ErCo2Si2 (I4/mmm): calculated and measured properties

Lattice constant a: measured: 3.874 Å (295 K, diffraction) | calculated: DFT (PBEsol) 3.808 Å
Lattice constant c: measured: 9.704 Å (295 K, diffraction) | calculated: DFT (PBEsol) 9.717 Å
Volume: measured: 14.56 Å³/atom (295 K, diffraction) | calculated: r2SCAN meta-GGA 14.15 Å³/atom; MACE-MPA-0 (machine-learned potential) 14.49 Å³/atom; DFT (PBEsol) 14.09 Å³/atom